Calculated properties

1. La2 Nb1 O8 Ta1 in P2, No. 3, +2.25% shear strain between [100] and [010]: GW (G₀W₀@r2SCAN) computed minimum direct band gap 5.638 eV
2. TiMnO3-II: PBE0 computed minimum direct band gap 3.951 eV, maximum site-projected spin moment 4.141 μ_B; vs experiment: ordered moment 3.9 μB (for Mn, 2 K, neutron diffraction)
3. chalcopyrite cadmium germanium diphosphide in I-42d, No. 122, +0.8% biaxial strain in the (110) plane: DD-r2SCANH computed minimum direct band gap 1.557 eV, median of the optical transition energies 4.471 eV; vs experiment: CdGeP2 (chalcopyrite, I-42d): band gap 1.72 eV (300 K, direct, undoped)
4. C8H20AuF6N4P in C2/m, No. 12, at 4 GPa: HSE06+D3 (remark: doubtful: the k-points may have missed a band edge, or a crossing of bands) computed minimum direct band gap 4.830 eV
5. Li2BaSiO4 in I-42m, -1% biaxial strain in the (100) plane: GW (G₀W₀@HSE06) computed minimum direct band gap 7.612 eV, median of the optical transition energies 13.96 eV
6. Zn7S3Se4 in Imm2, +0.5% biaxial strain in the (001) plane: HSE06 computed minimum direct band gap 2.583 eV
7. Cl2 Cs1 Hg1 N1 O3 in P63/mmc, No. 194, +0.5% biaxial strain in the (10-10) plane: HSE06 computed minimum direct band gap 4.637 eV, energy difference ΔE with respect to the unstrained lattice 0.030 meV per atom, mean in-plane stress (negative in compression) 0.060 GPa; vs experiment: unstrained Cl2 Cs1 Hg1 N1 O3 (P63/mmc): band gap 3.1 eV
8. Ag2Al2S3Te in C2, +1.6% uniaxial strain along [001], other dimensions held: MS-PBEl computed minimum direct band gap 1.956 eV
9. TlRbLi2Te2 in P4mm: HSE06 computed minimum direct band gap 2.079 eV
10. Bi1 Br6 Cd1 Cs1 in P312, No. 149: DD-RSH-CAM computed minimum direct band gap 5.693 eV
11. paraelectric barium monoaluminate, +2.4% uniaxial strain along [0001], other dimensions held: r2SCAN computed minimum direct band gap 4.640 eV; vs experiment: BaAl2O4 (P63): optical gap 6.5 eV (roughly, at 10 K, by ultraviolet excitation spectroscopy, on a powder)
12. Cu4Hg2SnGeSe8 in Amm2: HSE06 computed minimum direct band gap 0.401 eV
13. HfMnRhGe in F-43m: HSE06 computed minimum direct band gap 1.474 eV, G_VRH 109.6 GPa, Hill-averaged Young's modulus 279.2 GPa, elastic stiffness c11 349.0 GPa, elastic stiffness c12 134.8 GPa, elastic stiffness c44 111.2 GPa
14. Cu1 Ga2 Li1 S2 Se2 in C2, No. 5: HSE06 computed minimum direct band gap 2.578 eV, harmonic mean of the directional hole effective masses 0.500 mₑ
15. post-aragonite calcium carbonate in Pmmn, No. 59, at 4 GPa: HSE06 computed minimum direct band gap 6.441 eV
16. MgCd6S7 in R3m, -0.75% biaxial strain in the (0001) plane: HSE06 computed minimum direct band gap 2.343 eV, energy difference ΔE with respect to the unstrained lattice 1.113 meV per atom, mean in-plane stress (negative in compression) -0.772 GPa